Simulation summary

Calculations on Ge4Ni12SiTe7 in R3m, No. 160 with r2SCAN meta-GGA yield a heat of formation of -0.2 eV/atom.

With r2SCAN meta-GGA, we obtain for a (01-1)-oriented Bi11GdO30S6 surface in P1, No. 1 (remark: perhaps lowered by a distortion) a specific surface energy of 0.4 J/m².

Calculations on NaY11C6 in Cm with r2SCAN meta-GGA yield a heat of formation of -0.3 eV/atom.

Calculations on a (0001)-oriented Hg4N6Zr9 surface in R-3m, No. 166 with r2SCAN meta-GGA yield a specific surface energy of 0.8 J/m².

Calculations on a (001)-oriented Cd2HgK2Te4 surface in Ibam, No. 72 with r2SCAN meta-GGA yield a VBM depth below vacuum of 3.6 eV.

With r2SCAN meta-GGA, we obtain for the (0001) surface of Pt4AgAu in P3m1 a specific surface energy of 1.1 J/m².

Calculations on B14Mg6O30S in R3, No. 146 with HSE06 hybrid DFT yield a calculated min. direct gap of 6.48 eV.

With r2SCAN meta-GGA, we obtain for Ba3GeI2 in C2/m a shear modulus of elasticity of 12 GPa and an elastic modulus (E) of 29 GPa.

With r2SCAN meta-GGA, we obtain for BaC2N4Zn in I-42d, No. 122 a calculated band gap Eg of 4.2 eV.

Calculations on the (001) surface of Li2Ni3Al2 in I4/mmm (no spin) with r2SCAN meta-GGA yield a specific surface energy of 0.3 J/m².

With r2SCAN meta-GGA, we obtain for Co4Fe5Si in R-3m, No. 166 a maximum on-site magnetic moment of 2.98 μ_B, a magnetic polarization J of 2.08 T, a modulus of the electron spin polarization P(EF) of 62 % and an energy of the lowest non-ferromagnetic order relative to the ferromagnetic state of 60 meV per magnetic atom.

Calculations on Au4BaRb2 in R-3m, No. 166 with r2SCAN meta-GGA yield a shear modulus of elasticity of 4 GPa and an elastic modulus (E) of 11 GPa.

Calculations on Au3Re3Ti4W5 in I4mm, No. 107 with r2SCAN meta-GGA yield a K0 of 237 GPa.

With r²SCAN+U, we obtain for tetragonal Ba2Cu3O6Y a K0 of 107 GPa. Measurements on it find a bulk modulus of 125 GPa (tetragonal, high-pressure X-ray diffraction).

Calculations on In2Li2Mg5O9 in Cm, No. 8 with r²SCAN+rVV10 yield a shear modulus of elasticity of 107 GPa and an elastic modulus (E) of 259 GPa.

Calculations on Zr3Sn7O20 in P2/c with HSE06 hybrid DFT yield a calculated min. direct gap of 4.13 eV, a calculated Eg (with SOC) of 4.13 eV, a ρ_calc of 6.57 g/cm^3 and an energy above the lowest-energy combination of other phases of 29 meV atom⁻¹.

With r²SCAN+rVV10, we obtain for AsIn2LiTe2 in I-4m2, No. 119 an atomic volume of 31 Å3/atom.

With r2SCAN meta-GGA, we obtain for AsC4HfNb2Ti2 in R-3m, No. 166 an atomic volume of 12 Å3/atom.

With r2SCAN meta-GGA, we obtain for InTe2Y in R-3m, No. 166 an atomic volume of 34 Å3/atom.

With r²SCAN+rVV10, we obtain for a (116)-oriented BaMn2Sb2 surface in I4/mmm, No. 139 a specific surface energy of 0.8 J/m².

With r2SCAN meta-GGA, we obtain for D03 Ta3W a ρ_calc of 17.36 g/cm^3, an energy above the lowest-energy combination of other phases of 24 meV atom⁻¹, a cohesion energy of 8.00 eV/atom and a total DOS at the Fermi energy of 0.98 per eV per atom.

With r2SCAN meta-GGA, we obtain for a neutral O vacancy (V_O) in Fe6NiO24RhSr8 in Pm-3m, No. 221 (in the oxygen-rich limit) a ΔEf of 0.9 eV.

With r2SCAN meta-GGA, we obtain for a neutral O vacancy (V_O) in O4PbZr in P2_1, No. 4 a ΔM_tot per vacancy of 0.00 μ_B.

Calculations on LiMgN in Pnma, No. 62 with HSE06 hybrid DFT yield a calculated min. direct gap of 3.45 eV. As measured, LiMgN (alloy, Fm-3m) has a band gap of 3.3 eV.

With r²SCAN+rVV10, we obtain for Ag7As9Bi8 in Pm, No. 6 a heat of formation of 0.0 eV/atom.

Calculations on Al4BaLa4Li10O20Si in I-42m, No. 121 with PBEsol, at the ground state's structure yield a predicted Ce³⁺ 5d level position below the host CBM of 0.78 eV.

Calculations on NiBi2 in P63/mmc with OFR2 yield an atomic volume of 24 Å3/atom.

With r2SCAN meta-GGA, we obtain for the (100) surface of BaTa2Se4 in Pbcm (remark: perhaps lowered by a distortion) a specific surface energy of 0.6 J/m².

Calculations on LiCa2Mg2AlN4 in C2/m with DD-r²SCANH yield a calculated band gap Eg of 3.7 eV.

Calculations on C2O2Ti3 in R-3m, No. 166 with r2SCAN meta-GGA yield an atomic volume of 11 Å3/atom.

Calculations on α-cristobalite O2Si in P4_12_12, No. 92 with r²SCAN+rVV10 yield a K0 of 18 GPa. In the lab, it shows a bulk modulus of 16.4 GPa (single crystal, Brillouin scattering).

Calculations on Pd9Si2Zn8 in P4/mmm, No. 123 with r2SCAN meta-GGA yield a heat of formation of -0.5 eV/atom.